PBE+D3(BJ) run on W2SSe3 (P3m1) finished: unit-cell edge length a = 3.247 Å, lattice constant c = 12.63 Å
r2SCAN+D3(BJ) run on SbI₃Cl₈ (P1̄) finished: unit-cell edge length a = 7.077 Å, b = 7.089 Å, lattice constant c = 7.724 Å; vs experiment: a = 7.09 Å (single crystal, single-crystal X-ray diffraction, on the paper's own axes)